Compound & Symmetry & System & Method & Remark & Result & expt. \\
\hline
RuCo$_{2}$AlC & P4/mmm, no. 123 & - & PBEsol+SOC & - & DOS near E$_{F}$ (about ±0.2 eV) 0.540 states/eV per atom; maximum local spin moment 0.445 Bohr magnetons; largest single-atom μ$_{orb}$ (magnitude) 0.005 Bohr magnetons & - \\
NiCoGe & P6$_{3}$/mmc, no. 194 & - & WC & - & DOS near E$_{F}$ (about ±0.2 eV) 0.820 states/eV per atom & - \\
Co$_{2}$RuSi$_{2}$ & R3m, no. 160 & - & GGA-PBEsol & doubtful: the average over energy may be far from the value at the Fermi level itself, and can even change the other way & DOS near E$_{F}$ (about ±0.2 eV) 0.722 states/eV per atom & - \\
Al$_4$Ni$_2$RuMn & P4/mmm, tetragonal & - & HSE & - & DOS near E$_{F}$ (about ±0.2 eV) 0.254 states/eV per atom; spin polarization ratio near the Fermi energy -9.19 %; maximum local spin moment 3.641 Bohr magnetons & - \\
Hf$_{2}$NbS$_{5}$Te & Cm, no. 8 & - & r²SCAN+D3(BJ) & - & DOS near E$_{F}$ (about ±0.2 eV) 0.372 states/eV per atom & - \\
Al$_{2}$HfVN$_{4}$ & R3m, no. 160 & - & GGA-PBEsol & - & DOS near E$_{F}$ (about ±0.2 eV) 0.217 states/eV per atom & - \\
CaAg$_{6}$Ge$_{2}$ & P4/mmm, no. 123 & (001)-plane biaxial strain: +1% & GGA-PBEsol & - & DOS near E$_{F}$ (about ±0.2 eV) 0.272 states/eV per atom; E$_{strained}$ − E$_{unstrained}$ 0.917 meV/atom; average in-plane stress (σ$_{xx}$ + σ$_{yy}$)/2 (tensile > 0) 0.804 GPa & - \\
γ′-TiCo$_{3}$ & - & - & DFT-LDA & - & DOS near E$_{F}$ (about ±0.2 eV) 1.453 states/eV per atom; average band velocity magnitude at E$_{F}$ 2.277 10⁵ m/s; maximum local spin moment 0.000 Bohr magnetons; spin polarization ratio near the Fermi energy -71.05 % & - \\
V$_{3}$PtN & Pm$\bar{3}$m, no. 221 & - & GGA-PBEsol & - & DOS near E$_{F}$ (about ±0.2 eV) 0.911 states/eV per atom; G$_{H}$ 139.1 GPa; E$_{VRH}$ 356.6 GPa; elastic modulus C$_{11}$ 486.3 GPa; elastic modulus C$_{12}$ 166.5 GPa; elastic modulus C$_{44}$ 126.6 GPa & - \\
CoNi$_{2}$Cd & P4/mmm, no. 123 & - & PBEsol+SOC & - & DOS near E$_{F}$ (about ±0.2 eV) 0.979 states/eV per atom; maximum local spin moment 1.769 Bohr magnetons; largest single-atom μ$_{orb}$ (magnitude) 0.083 Bohr magnetons & - \\
Ti$_{4}$CoCu$_{3}$ & I4mm, no. 107 & +1.6% (001) biaxial strain, out-of-plane dimension fixed & GGA-PBEsol & - & DOS near E$_{F}$ (about ±0.2 eV) 0.902 states/eV per atom; E$_{strained}$ − E$_{unstrained}$ 6.900 meV/atom; average in-plane stress (σ$_{xx}$ + σ$_{yy}$)/2 (tensile > 0) 4.862 GPa & - \\
FeRh$_{4}$AgGa$_{2}$ & P4/mmm, no. 123 & - & PBEsol+SOC & - & DOS near E$_{F}$ (about ±0.2 eV) 0.513 states/eV per atom; maximum local spin moment 3.164 Bohr magnetons; largest single-atom μ$_{orb}$ (magnitude) 0.066 Bohr magnetons & - \\
Cu$_{2}$In$_{2}$O$_{2}$SSe & P4mm, no. 99 & keeping the Cu$_{2}$Bi$_{2}$O$_{2}$SSe lattice & r²SCAN+D3(BJ) & - & DOS near E$_{F}$ (about ±0.2 eV) 0.249 states/eV per atom & - \\
hexagonal tricobalt nitride & - & ferromagnetic (0001) planes stacked antiferromagnetically & v2-sregTM & - & DOS near E$_{F}$ (about ±0.2 eV) 0.944 states/eV per atom; maximum local spin moment 1.134 Bohr magnetons & - \\
RuSe$_{2}$ (ruthenium diselenide) & P6$_{3}$/mmc, no. 194 & - & rev-vdW-DF2 & - & DOS near E$_{F}$ (about ±0.2 eV) 1.004 states/eV per atom; G$_{H}$ 17.49 GPa; E$_{VRH}$ 47.03 GPa; total energy with respect to the pyrite-type structure 323.6 meV/atom; Poisson's ratio (Voigt–Reuss–Hill average) 0.344 & - \\
Y2ZnSi & P4/mmm & - & TM & doubtful & DOS near E$_{F}$ (about ±0.2 eV) 0.451 states/eV per atom & - \\
InGaAsSb & Pmmn, no. 59 & - & N12 & doubtful & DOS near E$_{F}$ (about ±0.2 eV) 0.334 states/eV per atom & - \\
Sc$_{5}$Ag$_{4}$Al & P4/mmm, no. 123 & - & DFT-LDA & - & DOS near E$_{F}$ (about ±0.2 eV) 0.777 states/eV per atom; G$_{H}$ 37.51 GPa; E$_{VRH}$ 99.83 GPa; elastic modulus C$_{11}$ 125.3 GPa; elastic modulus C$_{12}$ 84.66 GPa; elastic modulus C$_{13}$ 85.30 GPa & - \\
D019 Fe3Ge & P63/mmc & - & MS2 & - & DOS near E$_{F}$ (about ±0.2 eV) 0.487 states/eV per atom; spin polarization ratio near the Fermi energy -15.17 %; maximum local spin moment 2.246 Bohr magnetons & ordered moment 2 μB (hexagonal kagome, Mn3Sn type, for Fe) \\
Fe$_{2}$Co$_{3}$Al & C2/m, no. 12 & - & GGA-PBEsol & - & DOS near E$_{F}$ (about ±0.2 eV) 0.768 states/eV per atom; spin polarization ratio near the Fermi energy -45.31 %; maximum local spin moment 2.494 Bohr magnetons & - \\
ZrAgZn$_{6}$ & P4/mmm, no. 123 & - & r²SCAN & - & DOS near E$_{F}$ (about ±0.2 eV) 0.279 states/eV per atom & - \\
LuNb$_{2}$Al$_{4}$ & I4/mmm, no. 139 & - & HISS & - & DOS near E$_{F}$ (about ±0.2 eV) 0.283 states/eV per atom & - \\
FeSi (iron monosilicide) & P2$_{1}$/c, no. 14 & under uniaxial strain of -0.8% in the [100] direction & vdW-DF2 & - & DOS near E$_{F}$ (about ±0.2 eV) 0.887 states/eV per atom; spin polarization ratio near the Fermi energy -35.04 %; maximum local spin moment 0.902 Bohr magnetons; E$_{strained}$ − E$_{unstrained}$ 0.626 meV/atom; axial stress under uniaxial loading (tensile positive) -2.220 GPa & - \\
TaCo4Al5 & P4/mmm & - & AM05 & - & DOS near E$_{F}$ (about ±0.2 eV) 0.494 states/eV per atom & - \\